First-principles data

bcc iron was studied in DFT-r2SCAN, where its total density of states (TDOS) at EF equals 0.729 states/eV per atom, its average electron speed at the Fermi level equals 4.601 10⁵ m/s, its spin polarization near EF equals -65.97 % and its maximum spin magnetic moment on a single atom equals 2.827 μ_B. In the lab, it shows an ordered moment of 2.2 μB (for Fe, neutron scattering).
Within PBEsol+U, a sheet of CuF2 is found to have a hole conductivity effective mass (directional harmonic mean) of 2.004 m_0 and a maximum spin magnetic moment on a single atom of 0.790 μ_B.
Pb2HfZrO6 (space group I4mm) (-1% biaxial strain in the (110) plane) was studied in DFT-r2SCAN, where its lattice strain perpendicular to the (110) planes equals 0.655 %.
Within DFT-PBEsol, Ruddlesden-Popper Sr2SnO4 (space group I4/mmm) (-2.4% biaxial strain in the (100) plane) is found to have a theoretical band gap Eg of 3.1 eV. In the lab, unstrained Sr2SnO4 (Cmce) shows an optical gap of 4.6 eV (roughly, at an unstated temperature, by optical absorption).